First-principles data

formula; symmetry; functional; remark; top zone-centre optical mode [cm^-1]; lab value
BaPb2Cl3F3; P-62m; DFT-HSE06; without LO-TO splitting; 261; -
sodium gold phosphide NaAu2P; I41/amd; r²SCAN+rVV10; without LO-TO splitting; 383; -
BaZnB2O5; C2; r²SCAN+rVV10; without LO-TO splitting; 1351; -
Ta2O3F4; Cmcm; DFT-HSE06; without LO-TO splitting; 1020; -
sodium platinum sulfide NaPt2S3; R-3m; r²SCAN+rVV10; without LO-TO splitting; 358; -
cesium rubidium yttrium fluoride Cs2RbYF6; Fm-3m; DFT-r2SCAN; without LO-TO splitting; 492; -
ice XI (water); -; DFT-r2SCAN; without LO-TO splitting; 3424; H2O (I41/amd): highest zone-centre phonon = 3477 cm⁻¹ (powder, 100 K, Raman scattering)
barium lanthanum sulfide BaLa2S4; I-42d; DFT-r2SCAN; without LO-TO splitting; 277; -